r2SCAN+rVV10 predicts that MgZnTeSe (space group R3m) has a magnetic moment per atom of 0.00 μ_B/atom.
r2SCAN+U+rVV10 gives CrVO3 (space group R-3) a magnetic moment per atom of 0.00 μ_B/atom.
DFT-r2SCAN gives KClO2 (space group Cmcm) a magnetic moment per atom of 0.00 μ_B/atom.
DFT-r2SCAN predicts that Sr2BiH (space group P4/mmm) has a formation energy of -0.89 eV/atom.
DFT-r2SCAN gives CaCeF6 (space group Amm2) (no spin) a volume per atom of 12.7 A^3/atom.
DFT-r2SCAN gives GdB9 (space group P4/mmm) a maximum on-site magnetic moment of 6.96 μB, a magnetization of 0.77 T, an absolute spin polarisation at the Fermi level of 27 % and a min(E_non-FM) − EFM of 0.0 meV per magnetic atom.
r2SCAN+U fit to orders, mean field gives Ni4CoO5 (space group I4/m) (transition: Néel) a mean-field Néel temperature T_N from energy mapping of 462 K.
DFT-r2SCAN gives AlV2S4 (space group I41/amd) a formation energy of -1.28 eV/atom.
DFT-r2SCAN gives ScTiGa2 (space group Fm-3m) a volume per atom of 17.3 A^3/atom.
DFT-r2SCAN predicts that NaGeIO6 (space group P312) has a crystal density of 4.72 g/cm3 and a cohesive energy of 3.71 eV/atom.
r2SCAN+rVV10 predicts that SnBrF (space group Cmce) has a magnetic moment per atom of 0.00 μ_B/atom.
DFT-r2SCAN predicts that cadmium disulfate (space group P1) has a magnetic moment per atom of 0.00 μ_B/atom.
In experiments on CuInS2 (I-42d), the volume is 21.04 Å³/atom (diffraction). DFT-r2SCAN predicts that roquesite (copper indium sulfide) has a volume per atom of 21.2 A^3/atom.
DFT-r2SCAN predicts that BaMnFeOSe2 (space group P21/m) has a crystal density of 5.01 g/cm3, an energy above the convex hull of competing phases of 4 meV per atom and a cohesive energy of 4.57 eV/atom.
r2SCAN+rVV10 predicts that CsNbSe3 (space group Cmc21) has a formation energy of -1.17 eV/atom.
DFT-r2SCAN gives CoNi2Cu (space group P4/mmm) a volume per atom of 10.8 A^3/atom.
DFT-HSE06 gives CsAl(CN2)2 (space group I-42d) a calculated direct band gap of 5.05 eV.
DFT-r2SCAN predicts that Na2MnH2O (space group R3m) has a formation energy of -0.85 eV/atom.
DFT-HSE06 predicts that NaBiGa2O6 (space group R3) has a calculated direct band gap of 2.31 eV.
r2SCAN+rVV10 predicts that RbScF4 (space group Cmcm) has a volume per atom of 17.4 A^3/atom.
r2SCAN+rVV10 gives CrThRuO6 (space group P-31c) a maximum on-site magnetic moment of 2.26 μB, a magnetization of 0.00 T and a min(E_non-FM) − EFM of -107 meV per magnetic atom.
DFT-r2SCAN predicts that KNaIn2Te4 (space group I422) has a volume per atom of 33.6 A^3/atom.
DFT-r2SCAN predicts that Mn6CoZnC2 (space group Fm-3m) has a maximum on-site magnetic moment of 2.96 μB, a magnetization of 2.02 T, an absolute spin polarisation at the Fermi level of 12 % and a min(E_non-FM) − EFM of 15 meV per magnetic atom.
DFT-r2SCAN gives LiRhSiO4 (space group P4122) a formation energy of -2.07 eV/atom.